Simulation summary

1. double perovskite WNiCa₂O₆: PBEsol+DMFT maximum PM-phase persistent d-shell moment 1.852 μ_B, largest instantaneous d-electron local moment 1.898 μ_B
2. GaZn₂Rh (space group P6₃/mmc), neutral Rh-on-Ga antisite defect (Rh_Ga), 32 atoms per supercell: DFT (PBEsol) D(E) averaged from about 0.4 eV below to about 0.4 eV above EF 0.378 states/eV per atom
3. Sn₂Zn₂Rb₃Cs (space group Pm), substitutional Li impurity at the Zn site (Li_Zn), 1 of 8 replaced: r2SCAN+D3(BJ)-ATM total magnetic moment per cell 0.997 μ_B, maximum atom-resolved spin moment 0.098 μ_B
4. V₂Ti, (10-10) film, thickness ~13 Å, Ta replacing the outermost V atoms: DFT (PBEsol) mean NN distance 2.530 angstrom, z_max − z_min of the atomic positions 11.77 angstrom, separation between a replacement atom and the closest atom in the rest of the thin film 2.589 angstrom
5. AlZn₂Ca₄ (space group R-3m), substitutional Ge impurity at the Al site (Ge_Al), 1 of 4 replaced: DFT (PBEsol) D(E) averaged from about 0.4 eV below to about 0.4 eV above EF 0.682 states/eV per atom
6. 1T-PtSe2 (space group P-3m1), B substituting for Pt, 1 in 9: rev-vdW-DF2 D(E) averaged from about 0.4 eV below to about 0.4 eV above EF 0.256 states/eV per atom
7. beta-Ge₃N₄, substitutional Fe impurity at the Ge site (Fe_Ge), 1 of 18 replaced: PBEsol+DMFT maximum PM-phase persistent d-shell moment 3.722 μ_B, largest instantaneous d-electron local moment 3.864 μ_B
8. MgCdZn6S8 (space group P-42m), Bi substituting for Zn (site 1 of 3), 1 in 12: r2SCAN+rVV10 substitution energy 3.62 eV
9. AlLu₃O₆ (space group R-3), neutral Lu interstitial (Luᵢ), 40 atoms per supercell: DFT (r2SCAN) maximum displacement of a host atom from its unrelaxed position 1.113 angstrom
10. LaRuZn (space group P-62m), (10-10) surface, 12.0 Å film: hybrid DFT (HSE06) D(E) averaged from about 0.2 eV below to about 0.2 eV above EF 0.462 states/eV per atom
11. Sr2MnBiO6 (space group C2/m): AM05 (remark: doubtful: it includes the strain energy of another functional's geometry) formation energy from the elements -2.04 eV atom⁻¹
12. galena (PbS) (space group Fm-3m), Se substituting for S, 12.5% Se: DFT (r2SCAN) computed widest DOS gap near the Fermi level EF 0.654 eV, computed energy separation between the highest filled and lowest empty states 0.654 eV; vs experiment: undoped PbS (Fm-3m): band gap 0.41 eV (powder, diffuse reflectance)